compound  symmetry  case  measured  functional  remark  result
La2LuAlO6  No. 146  -  -  r2SCAN  doubtful: it includes the strain energy of another functional's geometry  formation energy -3.46 eV/atom
LiI  P63mc  -  -  PBE  -  lowest optical phonon at the zone centre (negative if imaginary) 27.05 cm⁻¹
Pb2ZrTiO6  No. 160  +1.6% biaxial strain parallel to (0001), zero out-of-plane strain  -  PBEsol  -  mean electron effective mass 1.44 m_e
LaNdBi2  No. 166  -  -  PBE  -  lattice constant a 4.662 Å; lattice constant c 23.09 Å; density 8.037 g/cm³; mean distance to the nearest neighbour 3.301 Å; shortest distance from La to its first shell of neighbours 3.325 Å; longest distance from La to its first shell of neighbours 3.325 Å
NaInO  F-43m  -  -  SevenNet-0 (machine-learned potential)  without LO-TO splitting  highest zone-center phonon frequency 167 cm-1
ordered Ga0.2Sc0.8N  No. 87  -  -  PBEsol  -  elastic Debye temperature 801.1 K
Sb2TiAlO6  No. 25  -  -  PET-OMat-S (machine-learned potential)  without LO-TO splitting  highest zone-center phonon frequency 708 cm-1
PbZnSSe  P63mc  on the lattice of PbCdSSe  -  r2SCAN  -  calculated band gap 1.23 eV
KScO2  No. 166  -1.5% uniaxial deformation along [1-100]  -  PET-MAD-S 1.6 (machine-learned potential)  without LO-TO splitting  highest zone-center phonon frequency 522 cm-1
Ga5AlAs3Sb3  R3  -  -  PBEsol  -  formation energy -0.17 eV/atom
CsLiO  Cmcm  -  -  MACE-MPA-0 (machine-learned potential)  doubtful: it relaxed to a cell whose proportions differ from the given one's by over 8%  formation energy -1.39 eV/atom
ZrTiN2  P-3m1  -  -  SevenNet-l3i5 (machine-learned potential)  -  formation energy -1.39 eV/atom
WMoS4  Pmma  -  WMoS4 (alloy, P63/mmc): smallest direct gap 1.92 eV (80 K, reflectance)  HSE06  -  calculated smallest direct gap 2.047 eV
AgCuNiSn  No. 25  -  -  PBE  -  calculated band gap 0.00 eV
Cs2O  No. 166  -  volume 33.10 Å³/atom (diffraction)  LDA  doubtful: it relaxed to a cell whose proportions differ from the given one's by over 8%  volume 29.6 Å³/atom
AlB2N3  No. 8  under 2 GPa pressure  -  mBJ  -  calculated smallest direct gap 4.319 eV
SrMg2Sb2  No. 164  -  -  WC  -  calculated band gap 0.96 eV
TaNbV2O10  No. 75  -  -  SevenNet-l3i5 (machine-learned potential)  -  volume 14.0 Å³/atom
Ba4BiSb  No. 107  -2.4% (001) biaxial strain  -  r2SCAN+D3(BJ)  -  density of states within about 0.2 eV of the Fermi level 0.515 states/eV per atom
AlB2As3  No. 187  -  -  PBE+D3(BJ)  -  density 4.327 g/cm³; mean distance to the nearest neighbour 2.093 Å; lattice constant a 3.382 Å; lattice constant c 21.19 Å; mean distance from the As site to its 3 nearest neighbours 2.153 Å
ordered GaSb0.75As0.25  No. 8  +2% (001) biaxial strain  -  PBE  -  lattice constant a 16.32 Å; lattice constant b 4.395 Å; lattice constant c 7.404 Å; density 5.126 g/cm³; mean distance to the nearest neighbour 2.616 Å; shortest distance from Sb to its first shell of neighbours 2.646 Å
Pb2Zr7O16  No. 148  -  -  MACE-MPA-0 (machine-learned potential)  without LO-TO splitting  highest zone-center phonon frequency 713 cm-1
B2 RuNb  -  -  volume 16.14 Å³/atom (diffraction)  r2SCAN+rVV10  -  volume 15.9 Å³/atom
Au2BiAsO8  No. 5  -  -  PBE  -  calculated smallest direct gap 1.127 eV
MnZn3  No. 221  -  MnZn3 (α): ordered moment 2.5 μB (for Mn, neutron diffraction)  LDA  not the ground state  density of states within about 0.2 eV of the Fermi level 0.550 states/eV per atom; mean Fermi velocity 4.453 10⁵ m/s; spin polarisation near the Fermi level -2.03 %; largest spin moment on one atom 2.364 μB
Na3PO4  I-42m  -  -  PBE  -  volume 14.1 Å³/atom
ErAgNi6O8  No. 148  -  -  PBE+U  -  formation energy -1.23 eV/atom
corundum V2O3  No. 167  +1.5% shear, axes [11-20] and [1-100]  -  PBEsol  -  mean distance to the nearest neighbour 1.946 Å; shortest distance from V to its first shell of neighbours 1.945 Å; longest distance from V to its first shell of neighbours 2.018 Å
Pd3Sn  No. 59  -  -  PBEsol  -  longest distance from Sn to its first shell of neighbours 2.901 Å
HfNbSeSTe2  -  isolated sheet, uniaxial strain of +1.2% in the sheet plane, transverse to the shortest primitive vector  -  LDA  -  work function 5.01 eV
ScAlO3  No. 8  -  ScAlO3 (Pnma): volume 9.30 Å³/atom (diffraction)  PBEsol  -  volume 11.1 Å³/atom
Al6As  No. 166  -  -  r2SCAN+SOC  -  density of states within about 0.4 eV of the Fermi level 0.325 states/eV per atom